CaMgP2O7 (calcium magnesium pyrophosphate) in P-1 by r2SCAN+U -> density 3.14 g/cm^3, formation energy ΔEcp relative to the most competing phases 0 meV/atom
ZnMoO4 (zinc molybdate) in P2/c by r2SCAN+U -> atomic volume 10.9 A^3/atom [measured: ZnMoO4 (P-1): volume = 14.27 Å³/atom (diffraction)]
La16RuO16Se3S8 in Cm by r²SCAN -> atomic volume 20.6 A^3/atom
Hf4CuGe4(11-2) surface in C2/m by PET-MAD -> non-dissociative H2O adsorption energy for structures optimised and evaluated with a machine-learning interatomic potential -1.12 eV
Mn10Sn3Ge3(11-22) surface in P-62m by r²SCAN -> E_surf 0.84 J/m2
AlGeO3 in P-31m by r2SCAN+rVV10, without spin-orbit coupling, at 300 K -> m*_DOS,e 0.45 m0, hole density-of-states effective mass 1.01 m0
Hf4GaC2 in Cmcm by r²SCAN -> atomic volume 15.7 A^3/atom
Tb16WP15 in Im-3m by GGA-PBEsol (remark: 4f moments left out) -> magnetization M 0.00 μB/atom
Cd2Ge2AsP3 in C2 by HSE -> theoretical minimum vertical gap between the valence and conduction bands 1.35 eV
MgAu2Ga in P63/mmc, (11-20) surface by r2SCAN+rVV10 -> E_surf 1.22 J/m2
UFe2Ge2 in I4/mmm by r²SCAN -> maximum atomic magnetic moment μ_max 2.78 μ_B, magnetic polarization J 0.34 T, modulus of the electron spin polarization P(EF) 44 %, magnetic energy difference ΔE = E_other − EFM (lowest-energy other order) -29 meV per magnetic atom
Pd20Zn3P6 in Fm-3m by r²SCAN -> atomic volume 14.8 A^3/atom
LaIr2Zn2(112) surface in I4/mmm, sites: 1 by RPA, on RPBE's structures -> ΔE_H* (RPA) -0.45 eV
Sr3Ir2O7(100) surface in P2/c by r²SCAN (remark: with the H2O split) -> adsorption energy for H2O bound to a cationic metal or metalloid centre -1.30 eV, E_ads(CO) − E_ads(H2O) on a metal or metalloid ion 0.98 eV
Li4TaNb3O12 in R3, Mo_Nb by r2SCAN, against HSE06's band edges -> donor level below the CBM 1.31 eV, acceptor ionization energy ΔEA from the valence band edge 3.87 eV, energy separation between the deepest defect level and the nearest band edge 1.31 eV, photon energy ħω_max at the maximum of the defect emission band 2.66 eV, classical carrier capture barrier ΔEb 1.68 eV
Bi2AsS2 in C2/m by r²SCAN -> m*_DOS,e 0.82 m0, hole density-of-states effective mass 0.32 m0, average hole effective mass (r2SCAN) 0.31 m0, closest approach in energy of the next band to the lowest conduction band in the vicinity of the CBM 0.07 eV, electron effective mass in the lightest direction 0.09 m0, heaviest principal electron mass 0.95 m0
AlAs (aluminum arsenide), (110) slab, sites: 1 by the study of adsorption in the RPA (on RPBE's orbitals and r2SCAN's structures) -> ΔE_O* (RPA) 0.04 eV, ΔE_S* (RPA) -0.22 eV, E_ads(O) − E_ads(S) (RPA) 0.26 eV
Ca3Ga3NbSi2O14 (CNGS) in P321 by r2SCAN+rVV10 -> incompressibility 115 GPa
SrNi3Ge2(0001) surface in P6_3/mmc by r²SCAN -> r2SCAN E_ads(H2S, molecular) -0.69 eV
ScHf2Ir3 in P4/mmm by r²SCAN -> G 77 GPa, Young modulus 203 GPa
K2FeC4O4 in Fddd by r²SCAN -> hole polaron level above the VBM 1.77 eV, stabilisation energy of the self-trapped hole relative to the delocalised hole 0.798 eV
Ba4HfO6 in R-3c, C_i by r²SCAN -> net cell magnetic moment change ΔM for one added C atom 2 μ_B
InB31N32 in Imm2, (010) surface by r2SCAN+rVV10 -> E_surf 0.08 J/m2
Zn2SiO4 in I-42d by r²SCAN -> E_f -2.24 eV atom⁻¹ [measured: Zn2SiO4 (R-3): formation enthalpy = -1644 kJ/mol, or -2.434 eV/atom]
AlB2-type ThNi2(10-11) surface, no spin by r²SCAN -> WF 3.30 eV
KNa2NiO2 in I4/mmm by r²SCAN (remark: the magnetic order is undecided) -> maximum atomic magnetic moment μ_max 0.80 μ_B, magnetic polarization J 0.00 T, magnetic energy difference ΔE = E_other − EFM (lowest-energy other order) -0.2 meV per magnetic atom
Tb2FeCo3 in R-3m by r²SCAN (remark: 4f moments left out) -> magnetization M 0.83 μB/atom
Zn2Ni11O13 in Immm by r2SCAN+U -> E_f -1.29 eV atom⁻¹
LiCa3SbO6 in R-3c by r²SCAN -> atomic volume 12.5 A^3/atom
Ca3MoN4 in Pmn2_1 by HSE -> atomic volume 16.4 A^3/atom
PrTi6Sb7O24 in P1 by r²SCAN -> atomic volume 13.2 A^3/atom
SrSiN2(010) surface in Cmce by r²SCAN -> E_surf 0.68 J/m2